First-principles data

Q: What does r²SCAN+U give for Sr2CrOsO6 [Pmma]?
A: The maximum atomic magnetic moment μ_max is 2.29 Bohr magnetons, the magnetisation μ0M is 0.00 T and the energy of the lowest non-ferromagnetic order relative to the ferromagnetic state is -227 meV per magnetic atom.
In experiments on Sr2CrOsO6 (R-3), the ordered moment is 2.03 μB (for Cr, 2 K, neutron powder diffraction) and the saturation moment per atom is 0.022 μB (polycrystal, 4.5 K, vibrating-sample magnetometry up to 35 T).

Task: estimate the r²SCAN result for FeGa2Se4 [P-42m].
Answer: calculated energy gap 0.61 eV

Task: estimate the GGA-PBE result for CuFeF6 [P2/c].
Answer: density 3.60 g cm⁻³, energy relative to competing phases -24 meV atom⁻¹, cohesive energy 3.73 eV/atom and density of states at the Fermi energy 0.03 per eV per atom

Q: What does HSE06 give for KNaSi2 [C2/c]?
A: The calculated energy gap is 1.64 eV.

Q: What does r²SCAN give for Ra2FeMoO6 [P-6m2]?
A: The volume is 14.8 Å^3/atom.

Task: estimate the r²SCAN result for ZrRu3C [Pm-3m].
Answer: formation enthalpy -0.37 eV/atom

Q: What does HSE06 give for Ba2PrTaO6 [C2/m] (remark: 4f levels left out)?
A: The calculated energy gap is 5.13 eV.

Q: What does r²SCAN give for RbLiCrO4 [P31c]?
A: The energy required to liberate one O2 molecule is 2.93 eV per molecule and the weight fraction released as O2 in the first step is 3.8 %.

Task: estimate the GGA-PBE result for Li5B6C6 [P-31m].
Answer: net magnetic moment μ 0.00 μ_B/atom

Q: What does r²SCAN give for Sm3InC [Pm-3m]?
A: The formation enthalpy is -0.55 eV/atom.

Task: estimate the r²SCAN result for K2Ni3S4 [Fddd].
Answer: volume 20.8 Å^3/atom
Measurements on it find a volume of 20.80 Å³/atom (diffraction).

Task: estimate the GGA-PBE result for ReMn2 [Fd-3m].
Answer: net magnetic moment μ 0.00 μ_B/atom

Q: What does HSE06 give for SrLaAuO4 [I4mm]?
A: The formation enthalpy is -1.92 eV/atom.

Task: estimate the r²SCAN+rVV10 result for K2CoO2 [Cmcm].
Answer: formation enthalpy -1.29 eV/atom

Task: estimate the r²SCAN+rVV10 result for Cs2ZnBrF3 [Pnma].
Answer: density 4.42 g cm⁻³, energy relative to competing phases 75 meV atom⁻¹ and cohesive energy 3.60 eV/atom

Task: estimate the HSEsol result for RbPbBiF6 [I4mm].
Answer: volume 17.2 Å^3/atom

Task: estimate the DD-r²SCANH with spin-orbit coupling result for PbSn3O8 [Cmmm].
Answer: calculated energy gap 2.79 eV

Q: What does r²SCAN+rVV10 give for CrNi8Ga [P4/m]?
A: The maximum atomic magnetic moment μ_max is 2.36 Bohr magnetons, the magnetisation μ0M is 0.64 T, the absolute value of the spin polarization at EF is 36 % and the energy of the lowest non-ferromagnetic order relative to the ferromagnetic state is 39.1 meV per magnetic atom.

Task: estimate the r²SCAN result for SrHgSn [P63mc].
Answer: density 7.68 g cm⁻³, energy relative to competing phases -33 meV atom⁻¹, cohesive energy 2.48 eV/atom and density of states at the Fermi energy 0.08 per eV per atom

Task: estimate the r²SCAN+D4 result for LiNb3O6 [Immm].
Answer: density 5.42 g cm⁻³ and density of states at the Fermi energy 0.142 per eV per atom

Task: estimate the HSE06 result for K2PdBr5 [P4/mcc].
Answer: calculated energy gap 0.92 eV

Q: What does GGA-PBE give for RbCrF3 [I4/mcm]?
A: The volume is 16.4 Å^3/atom.

Q: What does HSE06 give for Sr(NO2)2 [Cm]?
A: The net magnetic moment μ is 0.00 μ_B/atom.

Task: estimate the r²SCAN result for CrWSi4N8 [Pm].
Answer: density 5.29 g cm⁻³, energy relative to competing phases 66 meV atom⁻¹ and cohesive energy 5.93 eV/atom